Relaxed structures from a DFT study of K on Si's site in HfSiO4 (I41/amd)

They can include metastable forms and reference structures, such as a clean host or a free molecule. Learned potentials proposed many of the starting structures, and made any amorphous part.

A periodic cell (Hf42KO168Si41, atomic moments summing to 0.9 μB), relaxed in r2SCAN with forces of up to 0.25 eV/Å left:
252
Lattice="-13.1625 0 5.9708 -6.5812 -13.1625 0 3.2906 3.2906 14.927" pbc="T T T"
O -4.507 -8.219 0.315
Si -3.288 -4.954 0.739
O -6.534 -10.299 0.869
O -10.048 -12.781 1.811
O -3.294 -6.167 1.82
O -3.275 -3.733 1.817
O -7.907 -11.709 2
Si -6.585 -4.955 2.231
Hf -3.333 -1.65 2.239
O -7.807 -8.29 2.636
O -5.364 -8.268 2.646
O -1.181 -1.612 2.586
O -5.385 -1.676 2.655
O -7.971 -11.496 3.333
O -7.799 -4.941 3.319
O -5.367 -4.936 3.312
O -12.028 -11.54 3.35
Si -6.589 -8.268 3.713
Hf -9.866 -4.952 3.728
Hf -3.3 -4.949 3.72
Si -6.599 -1.669 3.735
Hf -10.012 -11.507 3.781
O -9.874 -7.015 4.144
O -3.301 -7.004 4.146
O -3.269 -2.864 4.13
O -3.308 -0.441 4.135
O -9.923 -9.442 4.156
O -9.894 -2.875 4.162
O -13.166 -9.483 4.805
O -6.626 -9.44 4.839
O -13.165 -7.06 4.799
O -6.584 -7.026 4.778
O -6.594 -2.881 4.814
O -6.595 -0.452 4.815
O 0.007 -0.45 4.774
Hf -13.183 -11.549 5.239
Hf -6.446 -11.51 5.178
Si -9.885 -8.226 5.228
Hf -13.165 -5.04 5.184
Hf -6.586 -4.965 5.213
Si -9.888 -1.657 5.239
Si -3.284 -1.653 5.219
O -17.662 -11.566 5.64
O -15.228 -11.512 5.629
O -8.642 -11.518 5.589
O -11.104 -4.956 5.645
O -8.667 -4.949 5.631
O -4.511 -4.928 5.623
O -2.075 -4.936 5.625
O -11.094 -11.53 5.664
O -15.235 -8.248 6.29
O -11.099 -8.235 6.31
O -8.669 -8.222 6.306
O -4.502 -8.236 6.308
O -11.119 -1.661 6.318
O -8.672 -1.667 6.32
O -4.504 -1.656 6.294
O -2.067 -1.648 6.295
Si -16.42 -11.507 6.719
Si -9.822 -11.521 6.7
Hf -13.171 -8.295 6.72
Hf -6.588 -8.252 6.709
Si -9.878 -4.954 6.715
Si -3.293 -4.931 6.699
Hf -13.201 -1.952 6.692
Hf -6.573 -1.67 6.712
O -13.164 -10.343 7.133
O -13.159 -6.242 7.123
O -6.592 -6.167 7.108
O -13.182 -3.863 7.114
O -6.595 -3.733 7.121
O -6.588 0.399 7.134
O 0.028 0.406 7.141
O -6.549 -10.304 7.151
K -18.937 -12.579 7.678
O -16.435 -10.301 7.795
O -9.841 -10.308 7.787
O -9.876 -6.165 7.798
O -3.294 -6.143 7.777
O -9.877 -3.735 7.796
O -3.289 -3.712 7.777
O -9.853 0.413 7.786
O -3.254 0.425 7.781
Si -13.152 -11.553 8.225
Hf -16.467 -8.249 8.209
Hf -9.87 -8.241 8.208
Hf -3.289 -8.219 8.204
Si -13.166 -5.067 8.228
Si -6.591 -4.955 8.192
Hf -9.823 -1.678 8.231
Hf -3.278 -1.635 8.203
Si 0.033 1.631 8.21
O -14.378 -8.255 8.622
O -11.945 -8.269 8.632
O -7.798 -8.236 8.619
O -5.36 -8.225 8.628
O -11.953 -1.742 8.602
O -7.78 -1.666 8.624
O -5.354 -1.65 8.613
O -1.203 -1.647 8.616
O -14.349 -11.539 9.313
O -11.915 -11.538 9.278
O -14.383 -4.994 9.284
O -11.944 -4.985 9.281
O -7.804 -4.949 9.277
O -5.371 -4.945 9.258
O -1.189 1.633 9.291
O 1.244 1.634 9.311
O -18.425 -11.412 9.545
Si -13.166 -8.258 9.707
Si -6.581 -8.232 9.7
Hf -9.867 -4.959 9.706
Hf -3.291 -4.908 9.658
Si -13.166 -1.686 9.7
Si -6.56 -1.654 9.704
Si 0.012 -1.645 9.698
Hf -3.269 1.645 9.691
Hf -16.484 -11.495 9.796
O -9.862 -9.452 10.116
O -16.409 -9.428 10.136
O -9.873 -7.023 10.117
O -3.287 -6.976 10.093
O -9.859 -2.881 10.12
O -3.287 -2.832 10.089
O -9.871 -0.456 10.111
O -3.282 -0.414 10.105
O -13.157 -9.461 10.799
O -6.587 -9.447 10.784
O -13.162 -7.032 10.777
O -6.595 -7.009 10.771
O -13.191 -2.899 10.763
O -6.584 -2.87 10.774
O -6.564 -0.441 10.785
O 0.02 -0.432 10.782
Si -16.445 -8.213 11.204
Si -9.875 -8.238 11.197
Si -3.3 -8.19 11.164
Hf -13.164 -4.964 11.204
Hf -6.583 -4.942 11.178
Si -9.867 -1.66 11.201
Si -3.289 -1.627 11.187
Hf -6.567 1.632 11.197
Hf 0.007 1.646 11.199
O -4.515 -4.838 11.537
O -2.069 -4.841 11.545
O -11.087 -4.946 11.602
O -8.657 -4.945 11.603
O -4.496 1.645 11.607
O -2.063 1.639 11.608
O -15.194 -11.529 11.657
O 2.078 1.722 11.677
O -17.618 -11.543 11.769
O -4.526 -8.184 12.231
O -15.231 -8.21 12.287
O -11.087 -8.238 12.278
O -8.66 -8.233 12.278
O -11.085 -1.656 12.276
O -8.651 -1.65 12.281
O -4.507 -1.633 12.263
O -2.069 -1.631 12.26
Si -3.295 -4.798 12.598
Hf -13.156 -8.243 12.699
Hf -6.6 -8.234 12.696
Si -9.872 -4.943 12.685
Hf -0.008 -1.657 12.677
Hf -13.157 -1.641 12.688
Hf -6.576 -1.649 12.691
Si -3.283 1.644 12.685
Si -9.791 1.633 12.773
O -13.158 -10.309 13.126
O -6.604 -10.314 13.109
O -13.151 -6.158 13.091
O -6.571 -6.15 13.081
O -13.15 -3.723 13.09
O -6.579 -3.718 13.092
O -6.578 0.419 13.119
O 0.013 0.413 13.098
O -3.306 -6.058 13.588
O -3.295 -3.656 13.734
O -16.378 -10.301 13.83
O -9.859 -10.305 13.769
O -9.869 -6.159 13.766
O -9.872 -3.726 13.761
O -9.794 0.416 13.843
O -3.291 0.43 13.768
Hf -3.318 -8.002 14.063
Hf -9.85 -8.233 14.187
Si -13.152 -4.939 14.168
Si -6.586 -4.938 14.168
Hf -9.862 -1.653 14.192
Hf -3.292 -1.641 14.197
Si -6.581 1.634 14.199
Si -0.015 1.626 14.177
O -5.368 -8.266 14.56
O -14.374 -8.224 14.596
O -11.938 -8.236 14.6
O -7.772 -8.215 14.59
O -7.797 -1.658 14.604
O -11.932 -1.648 14.595
O -5.368 -1.64 14.595
O -1.208 -1.643 14.583
O -5.375 -4.958 15.246
O -14.374 -4.936 15.233
O -7.806 -4.925 15.242
O -11.942 -4.939 15.254
O -7.783 1.634 15.306
O -5.362 1.634 15.273
O -1.226 1.599 15.259
O 1.21 1.615 15.26
Hf -3.29 -5.029 15.646
Si -13.159 -8.232 15.674
Si -6.546 -8.236 15.709
Hf -9.868 -4.945 15.665
Si -6.58 -1.652 15.679
Hf -3.301 1.632 15.669
Hf -9.857 1.658 15.729
O -9.882 -9.459 16.088
O -16.452 -9.422 16.091
O -9.883 -7.022 16.088
O -9.872 -2.866 16.081
O -3.294 -2.867 16.08
O -9.871 -0.418 16.137
O -3.298 -0.432 16.091
O -13.168 -7.01 16.746
O -13.153 -2.862 16.745
O -13.171 -9.447 16.761
O -6.719 -7.007 16.768
O -6.575 -2.871 16.755
O -6.591 -0.438 16.767
Hf -13.163 -4.938 17.146
Si -9.919 -8.242 17.16
Hf -6.583 -4.958 17.157
Si -9.872 -1.661 17.17
Hf -6.587 1.642 17.185
O -11.094 -4.963 17.574
O -8.664 -4.947 17.567
O -4.523 1.635 17.587
O -8.661 1.714 17.657
O -15.246 -8.193 18.217
O -11.134 -8.245 18.234
O -11.085 -1.687 18.253
O -8.659 -1.686 18.256
Si -9.876 -4.983 18.645
Hf -13.177 -8.236 18.655
Si -9.878 1.723 18.742
O -13.188 -6.161 19.062
O -13.157 -3.727 19.059
O -6.577 2.851 19.09
O -9.888 0.402 19.733
O -9.88 2.878 19.931
Si -13.165 -4.942 20.141
O -11.936 -1.673 20.562

A periodic cell (Hf42KO168Si41, charge -3), relaxed in r2SCAN:
252
Lattice="-13.1625 0 5.9708 -6.5812 -13.1625 0 3.2906 3.2906 14.927" pbc="T T T"
O -4.442 -8.05 0.295
O -6.077 -10.106 0.731
Si -3.28 -4.933 0.74
O -6.544 -12.762 0.927
O -9.888 -12.732 1.807
O -3.257 -6.137 1.83
O -3.289 -3.714 1.817
Si -6.57 -4.931 2.224
Hf -3.279 -1.65 2.24
K -7.385 -11.007 2.26
O -7.771 -8.312 2.616
O -5.38 -1.664 2.621
O -5.33 -8.187 2.658
O -1.236 -1.573 2.689
O -12.083 -11.527 3.346
O -7.789 -4.931 3.305
O -5.356 -4.927 3.307
O -5.398 -11.521 3.543
Hf -10.023 -11.57 3.715
Si -6.56 -8.235 3.711
Hf -9.863 -4.939 3.728
Hf -3.277 -4.945 3.719
Si -6.576 -1.642 3.725
O -9.892 -9.445 4.133
O -9.833 -7.018 4.142
O -3.267 -6.996 4.148
O -9.859 -2.875 4.133
O -3.501 -0.503 4.111
O -8.219 -11.822 4.17
O -3.269 -2.896 4.16
O -13.142 -9.446 4.81
O -6.6 -9.421 4.829
O -13.147 -7.007 4.804
O -6.597 -6.998 4.775
O -6.573 -2.86 4.8
O -6.574 -0.427 4.812
O 0.103 -0.495 4.894
Si -9.863 -8.243 5.222
Hf -13.156 -4.912 5.24
Hf -6.577 -4.944 5.207
Si -3.324 -1.662 5.222
Si -9.858 -1.648 5.204
Hf -6.552 -11.552 5.287
Hf -13.164 -11.514 5.258
O -17.559 -11.63 5.541
O -10.926 -11.519 5.645
O -11.075 -4.943 5.628
O -8.651 -4.93 5.627
O -4.507 -4.94 5.633
O -2.066 -4.938 5.632
O -15.183 -11.508 5.676
O -8.665 -8.252 6.324
O -15.192 -8.232 6.275
O -11.085 -8.209 6.298
O -4.493 -8.188 6.306
O -11.063 -1.657 6.282
O -4.519 -1.685 6.326
O -8.64 -1.632 6.282
O -2.092 -1.581 6.287
O -8.305 -11.34 6.471
Si -16.448 -11.521 6.719
Hf -6.571 -8.256 6.703
Hf -13.148 -8.219 6.72
Si -9.865 -4.928 6.712
Si -3.286 -4.929 6.703
Hf -6.586 -1.644 6.72
Hf -13.149 -1.49 6.662
Si -9.815 -11.472 6.854
O -13.115 -10.303 7.136
O -13.157 -6.156 7.13
O -6.598 -6.154 7.102
O -13.165 -3.723 7.113
O -6.597 -3.719 7.113
O -6.544 0.438 7.134
O -6.3 -10.219 7.229
O 0.174 0.383 7.217
O -16.484 -10.274 7.751
O -9.867 -6.142 7.792
O -3.276 -6.14 7.786
O -9.862 -3.711 7.788
O -3.281 -3.707 7.776
O -9.887 0.428 7.794
O -10.096 -10.266 7.92
O -3.422 0.436 7.885
Si -13.178 -11.513 8.234
Si -6.592 -11.491 8.191
Hf -16.464 -8.236 8.195
Hf -9.878 -8.225 8.226
Hf -3.298 -8.219 8.216
Si -13.157 -4.92 8.194
Si -6.593 -4.943 8.182
Hf -9.897 -1.616 8.203
Hf -3.297 -1.612 8.214
O -14.377 -8.228 8.615
O -11.949 -8.186 8.633
O -7.798 -8.236 8.621
O -5.348 -8.148 8.645
O -5.374 -1.655 8.631
O -11.942 -1.644 8.615
O -7.804 -1.636 8.611
O -1.215 -1.626 8.609
O -5.37 -4.935 9.244
O -14.396 -11.506 9.29
O -11.98 -11.527 9.34
O -14.369 -4.937 9.282
O -11.941 -4.937 9.281
O -7.801 -4.936 9.274
O 1.195 1.641 9.327
O -1.23 1.677 9.287
Hf -16.667 -11.515 9.73
Hf -9.907 -11.498 9.743
Si -13.171 -8.211 9.702
Si -6.579 -8.211 9.696
Hf -9.876 -4.92 9.69
Hf -3.289 -4.913 9.658
Si -13.151 -1.62 9.699
Si -6.598 -1.639 9.698
Si 0 -1.639 9.69
O -16.455 -9.427 10.114
O -9.868 -6.988 10.12
O -3.29 -6.983 10.113
O -9.867 -2.867 10.118
O -3.277 -2.831 10.086
O -9.872 -0.443 10.123
O -3.283 -0.411 10.142
O -9.864 -9.418 10.158
O -13.171 -2.88 10.748
O -13.153 -9.421 10.788
O -6.585 -9.427 10.776
O -13.174 -6.997 10.782
O -6.602 -6.992 10.772
O -6.607 -2.859 10.771
O -6.586 -0.435 10.788
O -0.008 -0.428 10.775
Hf -13.196 -11.51 11.173
Si -16.447 -8.22 11.19
Si -9.863 -8.194 11.21
Si -3.305 -8.205 11.198
Hf -13.161 -4.918 11.181
Hf -6.588 -4.925 11.17
Si -9.864 -1.649 11.199
Si -3.282 -1.638 11.194
Hf 0.005 1.658 11.168
O -2.075 -4.865 11.543
O -4.523 -4.811 11.504
O -11.087 -4.929 11.608
O -8.657 -4.922 11.601
O 2.075 1.602 11.577
O -4.512 1.657 11.624
O -2.071 1.657 11.62
O -17.606 -11.538 11.709
O -15.179 -11.507 11.668
O -4.541 -8.228 12.234
O -15.233 -8.226 12.273
O -11.086 -8.194 12.283
O -8.651 -8.195 12.285
O -11.057 -1.687 12.304
O -8.643 -1.643 12.277
O -4.505 -1.643 12.263
O -2.065 -1.636 12.271
Si -3.318 -4.863 12.59
Hf -13.169 -8.22 12.684
Hf -6.552 -8.214 12.68
Si -9.869 -4.929 12.684
Hf -13.144 -1.624 12.679
Hf -6.576 -1.636 12.683
Hf 0.01 -1.63 12.672
Si -9.806 1.647 12.734
Si -3.29 1.655 12.692
O -13.139 -10.283 13.11
O -6.572 -10.287 13.097
O -13.148 -6.146 13.096
O -6.589 -6.135 13.073
O -13.157 -3.713 13.084
O -6.571 -3.711 13.096
O -6.56 0.426 13.108
O 0.005 0.438 13.091
O -3.421 -6.111 13.553
O -3.281 -3.669 13.694
O -16.408 -10.292 13.809
O -9.874 -10.287 13.766
O -9.871 -6.146 13.764
O -9.854 -3.723 13.773
O -9.819 0.427 13.813
O -3.288 0.437 13.767
Hf -9.886 -8.219 14.173
Hf -3.202 -8.209 14.238
Si -13.15 -4.925 14.165
Si -6.574 -4.935 14.169
Hf -9.867 -1.645 14.188
Hf -3.281 -1.637 14.185
Si -6.569 1.652 14.172
Si 0.005 1.655 14.171
O -14.386 -8.205 14.583
O -11.955 -8.214 14.591
O -7.827 -8.23 14.587
O -5.377 -8.16 14.605
O -11.927 -1.688 14.614
O -7.788 -1.659 14.594
O -5.357 -1.642 14.587
O -1.204 -1.632 14.584
O -14.37 -4.922 15.233
O -7.794 -4.941 15.249
O -1.222 1.656 15.242
O -5.366 -4.953 15.25
O -11.937 -4.922 15.252
O -7.781 1.647 15.251
O -5.354 1.646 15.256
O 1.208 1.645 15.255
Hf -3.226 -4.969 15.525
Si -6.613 -8.227 15.65
Si -13.177 -8.213 15.665
Hf -9.863 -4.934 15.671
Si -6.57 -1.652 15.668
Hf -9.885 1.646 15.674
Hf -3.285 1.649 15.673
O -16.454 -9.427 16.09
O -9.912 -9.438 16.085
O -9.902 -7.008 16.084
O -9.853 -2.875 16.091
O -3.276 -2.829 16.057
O -9.867 -0.448 16.085
O -3.29 -0.409 16.085
O -13.178 -9.44 16.728
O -13.173 -6.989 16.731
O -13.174 -2.855 16.737
O -6.566 -2.87 16.747
O -6.567 -0.437 16.745
O -6.629 -7.022 16.753
Hf -13.162 -4.924 17.148
Hf -6.579 1.645 17.145
Si -9.963 -8.224 17.161
Hf -6.56 -4.938 17.163
Si -9.861 -1.656 17.168
O -8.646 1.59 17.528
O -11.076 -4.944 17.576
O -8.645 -4.937 17.572
O -4.506 1.652 17.577
O -15.227 -8.199 18.209
O -11.166 -8.216 18.238
O -11.084 -1.655 18.234
O -8.638 -1.66 18.236
Si -9.861 1.604 18.613
Hf -13.19 -8.232 18.653
Si -9.858 -4.935 18.658
O -13.107 -3.703 19.026
O -6.557 2.837 19.026
O -13.176 -6.133 19.064
O -9.842 2.849 19.604
O -9.863 0.397 19.69
Si -13.117 -4.901 20.126
O -11.943 -1.648 20.552

A periodic cell (Hf42KO168Si41, charge -1), relaxed in r2SCAN with forces of up to 0.12 eV/Å left:
252
Lattice="-13.1625 0 5.9708 -6.5812 -13.1625 0 3.2906 3.2906 14.927" pbc="T T T"
O -4.48 -8.167 0.312
Si -3.285 -4.94 0.742
O -6.418 -10.193 0.914
O -6.533 -12.81 0.951
O -9.914 -12.704 1.836
O -3.273 -6.144 1.833
O -3.292 -3.719 1.822
Si -6.578 -4.939 2.228
Hf -3.274 -1.669 2.228
K -7.478 -11.408 2.497
O -5.353 -8.189 2.649
O -5.357 -1.619 2.648
O -7.819 -8.344 2.678
O -1.234 -1.565 2.678
O -12.143 -11.52 3.314
O -7.792 -4.93 3.316
O -5.363 -4.93 3.315
Hf -10.216 -11.511 3.637
Si -6.565 -8.25 3.717
Hf -9.869 -4.928 3.728
Hf -3.288 -4.936 3.725
Si -6.571 -1.634 3.732
O -10.02 -9.434 4.099
O -9.86 -7.01 4.133
O -9.851 -2.866 4.136
O -3.286 -2.841 4.136
O -3.352 -0.395 4.139
O -3.291 -6.994 4.156
O -8.387 -11.353 4.721
O -13.176 -9.452 4.798
O -6.507 -9.435 4.837
O -13.158 -7.015 4.81
O -6.602 -7.014 4.789
O -6.563 -2.852 4.807
O -6.586 -0.412 4.81
O -0.005 -0.422 4.847
Si -9.903 -8.238 5.2
Hf -13.16 -4.921 5.238
Hf -6.584 -4.94 5.202
Si -9.853 -1.646 5.213
Si -3.297 -1.622 5.217
Hf -13.272 -11.509 5.257
Hf -6.283 -11.535 5.321
O -17.632 -11.542 5.588
O -11.066 -11.496 5.604
O -11.079 -4.94 5.629
O -8.652 -4.929 5.629
O -4.511 -4.934 5.628
O -2.076 -4.925 5.629
O -15.25 -11.509 5.688
O -8.548 -11.96 6.033
O -8.671 -8.284 6.263
O -15.223 -8.235 6.286
O -11.099 -8.215 6.302
O -4.5 -8.221 6.319
O -11.055 -1.671 6.295
O -8.633 -1.634 6.289
O -4.511 -1.635 6.301
O -2.085 -1.642 6.306
Si -16.501 -11.517 6.746
Hf -13.174 -8.214 6.716
Hf -6.586 -8.235 6.693
Si -9.868 -4.93 6.71
Si -3.294 -4.936 6.703
Hf -6.583 -1.65 6.719
Hf -13.139 -1.536 6.652
Si -9.984 -11.561 6.797
O -13.149 -10.301 7.123
O -13.162 -6.16 7.136
O -6.595 -6.158 7.105
O -13.17 -3.727 7.119
O -6.588 -3.724 7.112
O -6.559 0.44 7.128
O -6.541 -10.304 7.16
O 0.194 0.393 7.206
O -16.49 -10.289 7.802
O -9.902 -10.301 7.786
O -9.865 -6.156 7.778
O -3.291 -6.149 7.783
O -9.863 -3.721 7.796
O -3.302 -3.72 7.781
O -9.891 0.425 7.81
O -3.418 0.409 7.869
Si -13.165 -11.509 8.222
Hf -16.476 -8.231 8.203
Hf -9.884 -8.218 8.192
Hf -3.3 -8.22 8.226
Si -13.164 -4.923 8.199
Si -6.593 -4.943 8.186
Hf -3.293 -1.665 8.22
Hf -9.889 -1.629 8.209
Si 0.044 1.637 8.234
O -14.383 -8.225 8.614
O -11.95 -8.224 8.621
O -7.814 -8.229 8.595
O -5.378 -8.223 8.616
O -5.368 -1.663 8.618
O -11.932 -1.643 8.636
O -7.796 -1.642 8.613
O -1.209 -1.628 8.611
O -14.365 -11.512 9.293
O -11.934 -11.494 9.29
O -14.377 -4.927 9.288
O -11.946 -4.938 9.282
O -7.805 -4.939 9.271
O -5.374 -4.941 9.255
O -1.213 1.616 9.265
O 1.244 1.684 9.32
O -18.484 -11.545 9.563
Hf -16.532 -11.512 9.73
Si -13.171 -8.22 9.697
Si -6.602 -8.229 9.683
Hf -9.877 -4.926 9.692
Hf -3.299 -4.934 9.679
Si -13.154 -1.611 9.697
Si -6.586 -1.646 9.697
Si 0.007 -1.644 9.694
Hf -3.286 1.641 9.737
O -16.44 -9.429 10.125
O -9.872 -9.439 10.101
O -9.883 -7.007 10.096
O -3.319 -7.002 10.108
O -9.864 -2.865 10.12
O -3.285 -2.849 10.093
O -9.842 -0.432 10.137
O -3.276 -0.427 10.131
O -13.155 -9.43 10.783
O -6.614 -9.447 10.761
O -13.173 -7 10.771
O -6.607 -7.007 10.755
O -6.596 -2.864 10.771
O -13.163 -2.847 10.768
O -6.561 -0.432 10.776
O 0.011 -0.425 10.771
Hf -13.132 -11.513 11.172
Si -16.453 -8.217 11.198
Si -9.878 -8.22 11.177
Si -3.331 -8.215 11.209
Hf -13.162 -4.923 11.175
Hf -6.59 -4.933 11.172
Si -9.856 -1.65 11.201
Si -3.281 -1.649 11.197
Hf 0.022 1.646 11.194
O -4.523 -4.871 11.54
O -2.083 -4.886 11.55
O -11.092 -4.931 11.598
O -8.663 -4.934 11.595
O -4.479 1.646 11.606
O -2.059 1.647 11.605
O -15.123 -11.515 11.653
O -17.508 -11.486 11.765
O -4.568 -8.225 12.244
O -15.236 -8.217 12.275
O -11.096 -8.22 12.258
O -8.669 -8.22 12.258
O -8.641 -1.653 12.283
O -11.071 -1.649 12.284
O -4.503 -1.648 12.264
O -2.062 -1.645 12.268
Si -3.308 -4.892 12.623
Hf -13.176 -8.222 12.676
Hf -6.581 -8.221 12.663
Si -9.876 -4.935 12.677
Hf -13.153 -1.645 12.683
Hf -6.568 -1.644 12.684
Hf 0.005 -1.645 12.682
Si -3.269 1.641 12.693
Si -9.691 1.651 12.774
O -13.122 -10.291 13.105
O -6.581 -10.299 13.09
O -13.161 -6.147 13.083
O -6.601 -6.147 13.078
O -13.161 -3.716 13.081
O -6.582 -3.719 13.09
O -6.54 0.426 13.102
O 0.005 0.432 13.094
O -3.337 -6.128 13.625
O -3.294 -3.685 13.71
O -16.338 -10.289 13.829
O -9.866 -10.299 13.759
O -9.885 -6.153 13.753
O -9.87 -3.725 13.762
O -9.765 0.423 13.823
O -3.273 0.426 13.768
Hf -9.914 -8.227 14.145
Si -13.165 -4.932 14.162
Si -6.592 -4.938 14.166
Hf -9.861 -1.652 14.191
Hf -3.284 -1.661 14.19
Si -6.543 1.647 14.173
Si 0.002 1.649 14.173
Hf -3.27 -8.222 14.296
O -14.396 -8.208 14.581
O -11.972 -8.216 14.581
O -7.867 -8.231 14.586
O -5.42 -8.207 14.598
O -11.93 -1.687 14.603
O -7.788 -1.656 14.595
O -5.359 -1.638 14.587
O -1.209 -1.64 14.591
O -14.387 -4.926 15.227
O -11.954 -4.926 15.246
O -7.814 -4.946 15.246
O -5.394 -4.942 15.261
O -7.755 1.643 15.257
O -5.336 1.642 15.26
O 1.201 1.644 15.262
O -1.218 1.663 15.253
Si -6.648 -8.226 15.631
Hf -3.272 -5.018 15.581
Si -13.19 -8.218 15.664
Hf -9.886 -4.93 15.664
Si -6.57 -1.64 15.667
Hf -9.838 1.644 15.699
Hf -3.281 1.638 15.673
O -16.468 -9.437 16.102
O -9.951 -9.444 16.075
O -9.951 -7.006 16.074
O -9.863 -2.872 16.083
O -3.302 -2.845 16.073
O -9.871 -0.448 16.091
O -3.28 -0.413 16.095
O -13.185 -9.444 16.729
O -13.189 -6.994 16.728
O -13.174 -2.858 16.743
O -6.572 -2.857 16.748
O -6.566 -0.429 16.75
O -6.645 -7.033 16.758
Si -10.048 -8.225 17.129
Hf -13.174 -4.931 17.151
Hf -6.587 -4.904 17.15
Si -9.867 -1.66 17.17
Hf -6.564 1.65 17.155
O -8.637 1.591 17.538
O -11.098 -4.931 17.572
O -8.674 -4.932 17.557
O -11.08 1.595 17.556
O -4.495 1.647 17.581
O -15.256 -8.207 18.216
O -11.207 -8.221 18.246
O -11.088 -1.665 18.241
O -8.644 -1.664 18.239
Si -9.854 1.604 18.622
Hf -13.252 -8.224 18.66
Si -9.882 -4.934 18.651
O -13.146 -3.712 19.05
O -13.176 -6.141 19.055
O -6.574 2.852 19.05
O -9.855 2.844 19.619
O -9.858 0.393 19.695
Si -13.15 -4.924 20.134
O -11.945 -1.652 20.559
